DFT results

InAlN$_{2}$ (P3m1) | PBEsol+D3(BJ) | elastic modulus C$_{33}$: 332.4 GPa | elastic modulus C$_{44}$: 58.79 GPa | polycrystalline Poisson's ratio ν (Hill average): 0.303 | theoretical Vickers hardness (H$_{v}$, empirical model): 11.11 GPa | speed of sound (longitudinal, polycrystalline): 6.880 km s⁻¹ | speed of sound (shear waves, polycrystal): 3.656 km s⁻¹
niobium monophosphide (I4$_{1}$md), under biaxial strain of +1% in the (001) plane, other dimensions fixed | DFT (PBEsol) (remark: without LO-TO splitting) | highest phonon wavenumber at q = 0 (without LO–TO splitting): 383 cm^-1 [measured: unstrained NbP (I41md): highest zone-centre phonon = 391 cm⁻¹ (single crystal, Raman at room temperature)]
defect pyrochlore CsW$_{2}$O$_{6}$, ε$_{biax}$ = +2% in the (001) plane | SevenNet-0 (machine-learned potential) | elastic strain energy: 7.403 meV/atom | half-trace of the in-plane stress tensor (compression negative): 3.607 GPa
SnSSe (P63mc) | LDA+SOC | volume: 22.0 A^3/atom
Zn$_{5}$STe$_{4}$ (R3m) | PET-MAD-S 1.6 (machine-learned potential) | E$_{f}$: -0.63 eV atom⁻¹
Al$_{5}$P$_{2}$As$_{3}$ (R3m) | DFT (PBEsol) | ρ: 3.200 g/cm³ | average nearest-neighbor distance ⟨d$_{NN}$⟩: 2.403 Å | cell parameter a: 3.955 Å | c-axis length: 48.45 Å | mean bond length between the Al site and its 4 nearest neighbours: 2.423 Å
Fe$_{3}$Au (Pm$\bar{3}$m) | AM05 | θ$_{D}$^el: 351.3 K
rhombohedral LiMnO2 (R-3m) | revPBE (remark: not the ground state) | N(E) within ~0.2 eV of E$_{F}$: 0.675 states/eV per atom | mean Fermi velocity ⟨v$_{F}$⟩: 1.453 10⁵ m/s | spin polarization ratio near the Fermi energy: 99.50 % | largest atomic spin magnetic moment: 3.723 Bohr magnetons [measured: LiMnO2 (Pmmn): ordered moment = 3.69 μB (for Mn, at 11 K, by neutron diffraction, on a powder)]
In2CoNiBi2 (R3m) | DFT (PBEsol) | volume: 21.0 A^3/atom
LiTl$_{3}$Ga$_{3}$Bi (P4mm) | WC (remark: doubtful) | N(E) within ~0.2 eV of E$_{F}$: 0.249 states/eV per atom
diantimony tritelluride (R$\bar{3}$m) | SevenNet-0+D3(BJ) (machine-learned potential) | bulk elastic modulus: 43 GPa [measured: bulk modulus = 36.1 GPa (alpha, rhombohedral, powder, equation of state from earlier experiments)]
Li$_{8}$GeO$_{6}$ (R$\bar{3}$) | HSE06 hybrid DFT | theoretical direct band gap: 6.028 eV
TiNbN$_{2}$ (P4/mmm), sheared by +1.5% between the [110] and [001] axes | DFT (PBEsol) | N(E) within ~0.2 eV of E$_{F}$: 0.463 states/eV per atom | mean Fermi velocity ⟨v$_{F}$⟩: 7.679 10⁵ m/s | elastic strain energy: 1.023 meV/atom | shearing stress: 2.156 GPa
GeTi$_{3}$C$_{3}$Sn (Pmmm) | DFT (PBEsol) | N(E) within ~0.2 eV of E$_{F}$: 0.271 states/eV per atom
hexagonal lanthanum oxysulphide, ε$_{biax}$ = +2.4% in the (10$\bar{1}$0) plane | DFT (PBE) | theoretical VBM–CBM gap: 2.90 eV
Al$_{3}$BN$_{4}$ (P3m1), at a pressure of 6 GPa | HSE06@PBE | theoretical direct band gap: 6.296 eV
Zn$_{2}$SSe (P$\bar{4}$m2) | CHGNet 0.3.0 (machine-learned potential) | volume: 21.8 A^3/atom
plumbous oxide (Pmn2$_{1}$) | DFT-LDA (remark: doubtful) | volume: 17.8 A^3/atom [measured: PbO (P4/nmm): volume = 19.83 Å³/atom (295 K, diffraction)]
B$_{2}$AlN$_{3}$ (P3m1) | DFT (PBEsol) | ρ: 3.402 g/cm³ | average nearest-neighbor distance ⟨d$_{NN}$⟩: 1.611 Å | cell parameter a: 2.738 Å | c-axis length: 13.62 Å | mean bond length between the B site and its 4 nearest neighbours: 1.637 Å
Ca$_{3}$Mn$_{2}$O$_{7}$ (Cmcm), ε$_{biax}$ = -1.2% in the (001) plane | DFT (PBEsol) | magnetic moment: 0.50 μB per atom
CuPt-ordered In$_{2}$AsSb, ε$_{biax}$ = +1.5% in the (10$\bar{1}$0) plane | DFT (PBEsol) | volume: 32.0 A^3/atom
CdMnO$_{2}$ (R$\bar{3}$m), at a pressure of 5 GPa | r2SCAN meta-GGA | largest atomic spin magnetic moment: 4.498 Bohr magnetons
Zn$_{3}$S$_{2}$Te (I$\bar{4}$m2), ε$_{biax}$ = -3% in the (001) plane | DFT (PBE) | ε$_{zz}$ (z normal to the (001) plane): 3.376 %
Al$_{3}$As$_{2}$Sb (Pm) | MACE-MPA-0+D3(BJ) (machine-learned potential) | bulk elastic modulus: 77 GPa